Computed values

Crystal & Space group & System & Method & Remark & Result & experimental value \\
\hline
Cd2Hg2SSeTe2 & Amm2 & - & DFT (PBEsol) & - & formation energy from the elements -0.30 eV/atom & - \\
ordered RbCd₀.₅Zn₀.₅F₃ & Fm3̄m & - & r2SCAN meta-GGA & - & V/N 15.4 Å³/atom & - \\
Ti₄CN₃ & Cmmm & - & M06-SX & - & computed electronic band gap 0.00 eV & - \\
LaScC & Pmmn & - & r2SCAN meta-GGA & doubtful & electron-phonon resistivity at 300 K 125.5 μΩ·cm & - \\
Ti₂P & P6̄2m & - & r2SCAN meta-GGA & - & lattice parameter a 6.600 Å; c 3.505 Å; calculated density 4.774 g/cm^3; mean nearest-neighbour (NN) spacing 2.520 Å & a = 6.715, c = 3.462 Å (Fe2P type); Ti2P (phase not stated): density = 4.67 g/cm³ (X-ray) \\
CN & Pnnm & uniaxial strain ε = -1% along [010] & B3LYP & - & lowest optical-branch frequency at the BZ center (negative for an imaginary mode) 281.7 cm^-1 & - \\
VCoGe & P63/mmc & - & PET-OMAD-S (machine-learned potential) & - & V/N 12.1 Å³/atom & - \\
Ti₂ZrSe₆ & P3̄m1 & uniaxial strain ε = -1.2% along [11̄00] & HSE06+D3(BJ) & - & V/N 21.2 Å³/atom & - \\
Ga3AlN3As & Cm & - & AM05 & - & electronic density of states near the Fermi level (within about 0.2 eV) 0.050 states/eV per atom & - \\
ZrSe & P4/nmm & - & DFT-LDA & doubtful & mean Fermi velocity ⟨vF⟩ 3.366 10⁵ m/s & - \\
BiMg₂Ag₃O₆ & C2/m & - & MACE-MPA-0 (machine-learned potential) & - & formation energy from the elements -1.39 eV/atom & - \\
sudovikovite (PtSe₂) & - & - & HSE06+D3(BJ) & doubtful: it relaxed to a cell whose proportions differ from the given one's by over 8% & V/N 19.1 Å³/atom & volume = 20.18 Å³/atom (diffraction) \\
LiCdGaTe3 & Cm & - & r2SCAN meta-GGA & doubtful & average electron effective mass 0.18 m_e & - \\
YCu2GeSi & I4mm & - & DFT (PBEsol) & - & formation energy from the elements -0.61 eV/atom & - \\
AuSeCl & P1̄ & - & PET-OMat-S+D3(BJ) (machine-learned potential) & - & bulk elastic modulus 21 GPa & - \\
Mg₃SSe₂ & Immm & - & r2SCAN meta-GGA & - & lattice parameter a 3.803 Å; unit-cell edge length b 5.389 Å; c 11.43 Å; calculated density 3.728 g/cm^3; mean nearest-neighbour (NN) spacing 2.660 Å & - \\
Be2Zn3CdSe2Te4 & C2 & - & HSE06 hybrid DFT & - & computed smallest direct gap 2.151 eV & - \\
Au4Cu3 & I4/mmm & - & r2SCAN meta-GGA & - & V/N 15.0 Å³/atom & - \\
ordered Ga₀.₈Al₀.₂As & Imm2 & - & GFN1-xTB (tight binding) & - & Debye characteristic temperature from elastic data 283.6 K & - \\
ZnMg₆O₇ & R3̄m & under 2 GPa pressure & DFT (PBEsol) & - & lowest optical-branch frequency at the BZ center (negative for an imaginary mode) 94.30 cm^-1; κl,avg (300 K) 17.54 W/mK; basal-plane (⊥ c) lattice thermal conductivity at room temperature 21.04 W/mK; c-axis component of the lattice thermal conductivity tensor at room temperature 10.54 W/mK; lattice thermal conductivity (κxx + κyy + κzz)/3 at room temperature with one isotope per element 18.70 W/mK & - \\
In₂Ag₂MgSr & P3̄m1 & [11̄00]–[0001] shear strain: +4.5% & PET-MAD-S 1.6 (machine-learned potential) & - & E_strained − E_unstrained 2.001 meV per atom; stress in shear 0.577 GPa & - \\
ordered In₀.₆Ga₀.₄N & R3m & - & PET-OMat-S (machine-learned potential) & - & bulk elastic modulus 132 GPa & - \\
NbSi & Pnma & - & DFT-LDA & doubtful: it includes the strain energy of another functional's geometry & total energy with respect to the Cmcm structure 16.03 meV per atom & - \\
IrTaNb₂ & P4₂/mmc & - & DFT-LDA & - & formation energy from the elements -0.42 eV/atom & - \\